Computed values

When enargite-type copper thiophosphate is calculated with r²SCAN+rVV10, the mean atomic volume is 16.9 Å³/atom. When Cu3PS4 (Pmn21) is measured, the volume is 17.52 Å³/atom (diffraction).
We ran r²SCAN+rVV10 on orthorhombic MnIrO4 (Cmmm, #65) and found that its mean atomic volume is 10.0 Å³/atom.
When tetragonal BaCaTi2O6 (P4/mmm, #123) is calculated with DFT-HSE06, the mean atomic volume is 12.0 Å³/atom.
We ran r²SCAN+rVV10 on tetragonal Ga4SnSb2Te (I-4, #82) and found that its mean atomic volume is 29.0 Å³/atom.
We ran DFT-r2SCAN on Sc2AsSe (Imma) and found that its mean atomic volume is 20.4 Å³/atom.
We ran r²SCAN+rVV10 on BaPd2In2 (P4/nmm) and found that its mean atomic volume is 24.4 Å³/atom.
We ran DFT-HSE06 on wurtz-stannite Ag2CdGeS4 and found that its mean atomic volume is 23.3 Å³/atom.
We ran DFT-r2SCAN on cubic tin(IV) carbonate (Sn(CO3)2) (Pa-3, #205) and found that its mean atomic volume is 11.9 Å³/atom.
We ran DFT-HSE06 on orthorhombic aluminum molybdate and found that its mean atomic volume is 15.4 Å³/atom.
We ran DFT-r2SCAN on trigonal KBa2As (P-3m1, #164) and found that its mean atomic volume is 59.1 Å³/atom.
We ran r²SCANh on brownmillerite Sr2In2O5 and found that its mean atomic volume is 15.5 Å³/atom. As measured, it has a volume of 15.46 Å³/atom (diffraction).
When CaSc4O6 (Cmcm) is calculated with DFT-r2SCAN, the mean atomic volume is 11.6 Å³/atom.
When orthorhombic Sc2SbS (Pnma, #62) is calculated with r²SCAN+rVV10, the mean atomic volume is 21.9 Å³/atom.
When ZrOS (P213) is calculated with r²SCAN+rVV10, the mean atomic volume is 15.5 Å³/atom. As measured, it has a volume of 15.40 Å³/atom (diffraction).
When příbramite (copper antimony diselenide) (Pnma, #62) is calculated with HSE06+D3, the mean atomic volume is 22.4 Å³/atom.
We ran r²SCAN+U on rhombohedral Li2BiCo3O8 (R-3m, #166) and found that its mean atomic volume is 10.1 Å³/atom.
When tetragonal Ga2SnTe (I-42d, #122) is calculated with HSEsol, the mean atomic volume is 29.1 Å³/atom.
When Ti5Re4Cu (P4/mmm) is calculated with DFT-r2SCAN, the mean atomic volume is 14.9 Å³/atom.
We ran DFT-r2SCAN on SrAs2S4 (P1) and found that its mean atomic volume is 26.3 Å³/atom.
We ran r²SCAN+rVV10 on orthorhombic Ba3Sn4Bi (Cmc21, #36) and found that its mean atomic volume is 35.2 Å³/atom.
We ran DFT-r2SCAN on tetragonal CaIr2Si2 (I4/mmm, #139) and found that its mean atomic volume is 16.7 Å³/atom.
When triclinic Gd3CuO6 (P-1, #2) is calculated with r²SCANh, the mean atomic volume is 13.3 Å³/atom.
We ran DFT-r2SCAN on BaPb (Cmcm) and found that its mean atomic volume is 41.8 Å³/atom.
When HfCu4Cd (F-43m) is calculated with DFT-r2SCAN, the mean atomic volume is 14.1 Å³/atom.